crystal & space group & case & experiment & theory & remark & result \\
\hline
SrNiPdGaSi & #28 & - & - & MACE-MPA-0 (machine-learned potential) & - & ΔHf -0.61 eV atom⁻¹ \\
AlB2-type WB₂ & - & - & volume = 8.03 Å³/atom (diffraction) & BLYP & - & mean atomic volume 9.2 Å3/atom \\
Ge₇Si₂C & #160 & at 3 GPa & - & DFT (r2SCAN) & - & electronic density of states near the Fermi level (within about 0.2 eV) 0.065 states/eV per atom \\
TiSnTeS3 & - & sheet & - & DFT (LDA) & - & electronic density of states near the Fermi level (within about 0.2 eV) 0.218 states/eV per atom \\
AuCu₂GeTe₄ & #121 & +2% biaxial strain in the (001) plane & - & DFT-PBEsol & - & electronic density of states near the Fermi level (within about 0.2 eV) 0.467 states/eV per atom; energy difference ΔE with respect to the unstrained lattice 3.582 meV per atom; mean biaxial stress (tension positive) 1.041 GPa \\
C₂F₆Se & #11 & at 3 GPa & - & r2SCAN+D3(BJ) & - & average electron effective mass 1.64 m₀ \\
Ca₅In & #12 & - & - & HSEsol & doubtful & electronic density of states near the Fermi level (within about 0.2 eV) 0.607 states/eV per atom \\
Hf₂NbIn & #63 & - & - & r2SCAN+SOC & - & electronic density of states near the Fermi level (within about 0.2 eV) 0.858 states/eV per atom \\
Ga₄B₃As₇ & #160 & +1% biaxial strain in the (0001) plane & - & hybrid DFT (HSE06) & - & theoretical band gap Eg 0.96 eV \\
VMn₂GaO₆ & #146 & -1.6% biaxial strain in the (0001) plane & - & DFT-PBEsol & - & theoretical band gap Eg 0.00 eV \\
Zr3Ti2Si3 & Cmcm & - & - & DFT (r2SCAN) & - & maximum first-shell Zr–neighbour separation r_max 3.076 angstrom \\
MnFe₃ & #123 & - & - & DFT (r2SCAN) & doubtful: it includes the strain energy of another functional's geometry & energy relative to the P2/m phase -23.25 meV per atom \\
YAgO₂ & #166 & - & - & DFT (r2SCAN) & - & mean atomic volume 16.5 Å3/atom \\
Nb₂Ni₅Pd₅ & #47 & - & - & DFT (r2SCAN) & - & reflectivity at 589 nm 62.59 %; refractive index n (λ = 589 nm) 4.258; extinction coefficient k at 589 nm 4.229; refractive index n (λ = 193 nm) 1.025; extinction coefficient k at 193 nm 2.095 \\
MgV₂Se₄ & #227 & - & - & DFT (r2SCAN) & - & mean atomic volume 22.3 Å3/atom \\
TlHgNO₃Cl₂ & #194 & - & - & CAM-B3LYP & - & theoretical minimum direct band gap 7.984 eV \\